Calculated properties

Crystal  Space group  Case  Functional  Result  experiment
FeCoB2  Pmc21  -  GGA-PBEsol  lattice parameter a 3.006 Å; lattice constant b 3.903 Å; c 5.191 Å; density 7.437 g/cm^3; mean nearest-neighbour (NN) spacing 1.950 Å; minimum distance between any two atoms 1.822 Å  -
Al4P3As  #8  -  GGA-PBEsol  lattice parameter a 12.95 Å; lattice constant b 3.907 Å; c 6.761 Å; density 2.719 g/cm^3; mean nearest-neighbour (NN) spacing 2.377 Å; β (conventional cell) 100.1 °  -
orthorhombic FeB4  -  Mn atom occupying a Fe lattice site, 1-in-8 replacement  GGA-PBE  lattice parameter a 4.525 Å; lattice constant b 5.284 Å; c 3.007 Å; average nearest-neighbor distance at the 12-coordinate dopant site 2.139 Å; change in average atomic volume 0.168 %  -
Pt2GeSi  #51  -  GGA-PBEsol  lattice parameter a 4.898 Å; lattice constant b 4.901 Å; c 5.018 Å; density 13.53 g/cm^3; mean nearest-neighbour (NN) spacing 2.489 Å; minimum distance between any two atoms 2.485 Å  -
MgCd3  -  (0001)-oriented film, film thickness ~10 Å  GGA-PBEsol  lattice parameter a 6.153 Å; mean nearest-neighbour (NN) spacing 3.060 Å; height difference Δz between the highest and lowest atoms 7.823 Å  -
Th8Cd3Cu  #89  Au atom occupying a Cd lattice site (site 3 of 3), 1-in-6 replacement  r2SCAN meta-GGA  lattice parameter a 7.759 Å; c 5.660 Å; average nearest-neighbor distance at the 2-coordinate dopant site 2.847 Å; change in average atomic volume -0.947 %  -
Si2CGe  P63mc  -  GGA-PBEsol  lattice parameter a 3.412 Å; c 11.92 Å  -
Sr3Ge2As4  #14  S atom occupying an As lattice site (site 2 of 4), 1-in-16 replacement  GGA-PBEsol  lattice parameter a 7.575 Å; lattice constant b 18.34 Å; c 7.432 Å; mean distance between the dopant and the closest atom 2.475 Å; change in average atomic volume -0.769 %  -
zinc-blende HgSe  #216  -  GGA-PBE  lattice parameter a 6.266 Å; density 7.547 g/cm^3; mean nearest-neighbour (NN) spacing 2.713 Å; minimum distance between any two atoms 2.713 Å  a = 6.07 Å (zinc blende, 300 K), density = 8.25 g/cm³ (300 K)
MnSe2O6  #14  Sb atom occupying a Se lattice site, doped with 12.5% antimony  r2SCAN meta-GGA  lattice parameter a 5.101 Å; lattice constant b 6.734 Å; c 8.852 Å; average nearest-neighbor distance at the 3-coordinate dopant site 1.935 Å; change in average atomic volume 0.319 %  -
β-BeO  -  Ga atom occupying a Be lattice site, 1-in-16 replacement  r2SCAN meta-GGA  lattice parameter a 4.698 Å; c 2.740 Å; average nearest-neighbor distance at the 4-coordinate dopant site 1.970 Å; change in average atomic volume 5.851 %  -
TiGeO4  Pmn21  -  GGA-PBEsol  lattice parameter a 2.910 Å; lattice constant b 9.044 Å; c 4.516 Å; density 5.155 g/cm^3; mean nearest-neighbour (NN) spacing 1.904 Å; minimum distance between any two atoms 1.899 Å  -
CdZnTe2  #160  -  GGA-PBE  lattice parameter a 4.521 Å; c 22.27 Å  -
Co2AlO4  #74  -  GGA-PBE  lattice parameter a 5.736 Å; lattice constant b 5.755 Å; c 8.135 Å  -
BaSrGa3Al  #156  -  GGA-PBEsol  lattice parameter a 4.389 Å; c 9.785 Å; density 4.690 g/cm^3; mean nearest-neighbour (NN) spacing 2.857 Å; minimum distance between any two atoms 2.534 Å  -
Ge2PBr  #31  -  rev-vdW-DF2  lattice parameter a 3.768 Å; lattice constant b 11.03 Å; c 4.511 Å; density 4.537 g/cm^3; mean nearest-neighbour (NN) spacing 2.501 Å; average interlayer distance d 11.03 Å  -
CdCr2Se4  I41/amd  Al substituting for Cd, 1 in 4  r2SCAN meta-GGA  lattice parameter a 7.608 Å; c 10.79 Å; average nearest-neighbor distance at the 4-coordinate dopant site 2.438 Å; change in average atomic volume -1.177 %  -
NiFe  P-6m2  -  GGA-PBEsol  lattice parameter a 2.472 Å; c 4.057 Å; density 8.858 g/cm^3; mean nearest-neighbour (NN) spacing 2.472 Å; minimum distance between any two atoms 2.472 Å  NiFe (tetrataenite, P4/mmm): density = 8.275 g/cm³ (calculated from cell)
delafossite CuInO2  -  -  GGA-PBEsol  lattice parameter a 3.311 Å; c 17.31 Å  a = 3.292, c = 17.388 Å (diffraction)
diamond (C)  -  B substitutional, 1-in-54 replacement  DFT-LDA  lattice parameter a 3.545 Å; average nearest-neighbor distance at the 4-coordinate dopant site 1.574 Å; change in average atomic volume 0.548 %  -
Ta3NbSe8  #187  I atom occupying a Se lattice site (site 3 of 4), doped with 12.5% iodine  PBE+D3(BJ)  lattice parameter a 3.455 Å; c 25.02 Å; average nearest-neighbor distance at the 3-coordinate dopant site 2.809 Å; change in average atomic volume 4.043 %  -
InBP2  #160  Hg atom occupying an In lattice site, 1-in-7 replacement  GGA-PBEsol  lattice parameter a 3.585 Å; c 18.98 Å; average nearest-neighbor distance at the 4-coordinate dopant site 2.458 Å; change in average atomic volume -1.439 %  -
YBiTe3  #160  +0.8% biaxial strain in the (0001) plane  PBE+D3(BJ)  lattice parameter a 4.358 Å; c 30.53 Å  -
Ir2AlSi2  #164  Cu atom occupying an Ir lattice site, doped with 16.7% copper  GGA-PBEsol  lattice parameter a 4.201 Å; c 4.829 Å; average nearest-neighbor distance at the 8-coordinate dopant site 2.608 Å; change in average atomic volume 0.803 %  -
In6PSb5  #164  Sn atom occupying a Sb lattice site (site 2 of 3), doped with 20% tin  r2SCAN meta-GGA  lattice parameter a 4.169 Å; c 21.53 Å; average nearest-neighbor distance at the 6-coordinate dopant site 3.101 Å; change in average atomic volume 0.182 %  -
Ta2F  #69  S atom occupying a F lattice site, 1-in-12 replacement  r2SCAN meta-GGA  lattice parameter a 3.373 Å; lattice constant b 4.349 Å; c 13.21 Å; average nearest-neighbor distance at the 2-coordinate dopant site 2.282 Å; change in average atomic volume 1.172 %  -
MgCd2Zn3O6  #156  -  GGA-PBE  lattice parameter a 3.389 Å; c 16.68 Å  -
YAl3N4  P3m1  -  GGA-PBE  lattice parameter a 3.277 Å; c 10.67 Å; density 3.779 g/cm^3; mean nearest-neighbour (NN) spacing 1.944 Å; minimum distance between any two atoms 1.896 Å  -
GeCrTe3  -  2D slab  r2SCAN meta-GGA  lattice parameter a 6.890 Å; height difference Δz between the highest and lowest atoms 3.463 Å  -
Pt2Si  #69  +1.2% biaxial strain in the (110) plane  GGA-PBEsol  lattice parameter a 5.520 Å; lattice constant b 5.622 Å; c 6.022 Å  -
WMo2VS8  #25  As atom occupying a S lattice site (next to 1 Mo and 2 W), doped with 6.25% arsenic  r2SCAN+D3(BJ)  lattice parameter a 3.185 Å; lattice constant b 12.03 Å; c 5.522 Å; average nearest-neighbor distance at the 3-coordinate dopant site 2.532 Å; change in average atomic volume -0.016 %  -
defect pyrochlore AgSbO3  -  -  r2SCAN meta-GGA  lattice parameter a 10.29 Å  a = 10.27 Å (powder X-ray diffraction)